Computed values

Formula  Space group  System  Theory  Remark  Result  experimental value
In₂GaAlSb₄  P3m1, #156  -  hybrid DFT (HSE06)  -  elastic constant C44 22.50 GPa; Poisson's ratio (Hill average) 0.263; Vickers hardness (empirical estimate) 4.134 GPa; longitudinal speed of sound in a polycrystal 4.019 km/s; transverse speed of sound in a polycrystal 2.280 km/s; elastic Debye temperature 237.6 K  -
Fr₂KBiH₂F₄  I4/mmm, #139  -  DFT (PBEsol)  -  lowest optical phonon at the zone centre (negative if imaginary) -51.30 cm⁻¹; mean electronic relative permittivity 3.156; long-wavelength refractive index (mean over directions) 1.777; birefringence (extraordinary less ordinary index) 0.202  -
Ag₂Zn₂In₂Se₅S  P1, #1  -  hybrid DFT (HSE06)  -  theoretical band gap 0.98 eV  -
LaAgMgGa₄  P4/mmm, #123  -  DFT (r2SCAN)  -  energy of formation -0.27 eV/atom  -
CaRhPtO6  P312  -  SCAN+rVV10  -  energy of formation -1.37 eV/atom  -
MgSnTe₂  R3̄m, #166  -  BEEF-vdW  -  volume 30.7 Å³/atom  -
VRuSi  I4mm  -  DFT (PBEsol)  -  density of states within about 0.2 eV of the Fermi level 0.590 states/eV per atom; mean Fermi velocity 3.607 10⁵ m/s; shear modulus (Hill average) 115.3 GPa; Young's modulus (Hill average) 298.8 GPa; elastic constant C11 417.1 GPa; elastic constant C12 135.5 GPa  -
MnCo2Pd  P4mm  at 9 GPa  DFT (r2SCAN)  -  density of states within about 0.2 eV of the Fermi level 0.567 states/eV per atom; mean Fermi velocity 3.614 10⁵ m/s; spin polarisation near the Fermi level -51.53 %; largest spin moment on one atom 3.723 μB  -
ScRh₂CuB  P4/mmm, #123  -  DFT (PBEsol)  -  density of states within about 0.2 eV of the Fermi level 0.334 states/eV per atom; shear modulus (Hill average) 44.64 GPa; Young's modulus (Hill average) 124.3 GPa; elastic constant C11 386.0 GPa; elastic constant C12 134.5 GPa; elastic constant C13 88.69 GPa  -
TiPdPtGa  F4̄3m, #216  constrained to the TiPdNiGa lattice  HSE12s  without LO-TO splitting  top optical phonon 264 cm-1  -
NbMn4In  F-43m  -  DFT (r2SCAN)  -  volume 16.9 Å³/atom  -
tungsten diphosphide (WP₂)  Cmc2₁, #36  -  DFT-LDA  -  theoretical band gap 0.00 eV  band gap 0 eV (a metal, no gap)
NaCuC₂  P4/mmm, #123  +1% (110) biaxial strain  DFT (PBEsol)  -  energy relative to the unstrained cell 2.600 meV/atom; mean in-plane stress, positive in tension 2.397 GPa  -
HfTaPdSi2  Cm  -  DFT (PBEsol)  -  density of states within about 0.4 eV of the Fermi level 0.345 states/eV per atom; highest zone-centre vibration of the computed cell 497.0 cm⁻¹; energy of mixing from Hf2PdSi2 and Ta2PdSi2 in the Immm structure -14.86 meV/atom  -
Pd₂NiRu₅  I4/mmm, #139  -  DFT (r2SCAN)  -  density 11.94 g/cm³; mean distance to the nearest neighbour 2.626 Å; lattice constant a 3.747 Å; lattice constant c 15.39 Å; mean distance from the Pd site to its 12 nearest neighbours 2.722 Å  -
Pd₂Zn₃  P3̄m1, #164  -  r2SCAN+D3(BJ)  -  energy of formation -0.36 eV/atom  -
CaGeP₂  I4̄2d, #122  -  r2SCAN-L  -  volume 22.9 Å³/atom  -
Rb₃CuI₂  Immm, #71  +1.5% (001) biaxial strain  hybrid DFT (HSE06)  -  volume 51.5 Å³/atom  -
hexagonal perovskite barium nickel trioxide  -  +3% biaxial strain in (0001), no Poisson relaxation  DFT (PBEsol)  without LO-TO splitting  top optical phonon 625 cm-1  -
MgCd2Hg2Se5  I-4m2  -  SCAN0  -  theoretical band gap 1.65 eV  -
Ga₂NAs  P3m1, #156  +1.5% (112̄0) biaxial strain  DFT (r2SCAN)  -  lattice constant a 3.627 Å; lattice constant c 12.06 Å; density 5.596 g/cm³; mean distance to the nearest neighbour 2.120 Å; shortest distance from N to its first shell of neighbours 1.953 Å; longest distance from N to its first shell of neighbours 2.190 Å  -
rock-salt tin monophosphide  Fm3̄m, #225  -  DFT (r2SCAN)  -  volume 21.4 Å³/atom  -
Ba5P4  Cmce  -  DFT (r2SCAN)  -  static permittivity 23.7  -
ZnAsS3  C2/m  +1.5% biaxial strain in the (001) plane, other dimensions held  r2SCAN+D3(BJ)  -  lowest optical phonon at the zone centre (negative if imaginary) 48.84 cm⁻¹  -
Nb₂Ru₄Mo₃  P3̄m1, #164  -  hybrid DFT (HSE06)  -  theoretical band gap 0.00 eV  -
Zn5SSe4  R3m  +2.4% biaxial strain in the (11-20) plane  DFT (r2SCAN)  -  volume 22.8 Å³/atom  -
Ba₆Sr₂CaZn₃  Cmm2, #35  -  BEEF-vdW  -  density of states within about 0.4 eV of the Fermi level 1.244 states/eV per atom; energy of mixing from Ba2SrZn and Ba2CaZn in the P4mm structure 1.420 meV/atom  -
AgCuGa₂S₂Te₂  C2, #5  -  optB88-vdW+U  -  mean electron mass 0.09 m_e  -
BaMg₂AgZn  I4mm, #107  -  PET-OMat-S (machine-learned potential)  -  bulk modulus 34 GPa  -
AgHg2GaTe4  I-42m  +2.4% biaxial strain in the (001) plane  DFT (r2SCAN)  -  strain normal to the (001) plane -3.351 %  -
BaScAgSe3  Cmcm  -  hybrid DFT (HSE06)  -  density 5.715 g/cm³; mean distance to the nearest neighbour 2.727 Å; lattice constant a 4.165 Å; lattice constant b 14.08 Å; lattice constant c 10.45 Å; mean distance from the Sc site to its 6 nearest neighbours 2.815 Å  -
Mg₃ZnTe₄  Pmm2, #25  -  DFT (r2SCAN)  -  volume 32.5 Å³/atom  -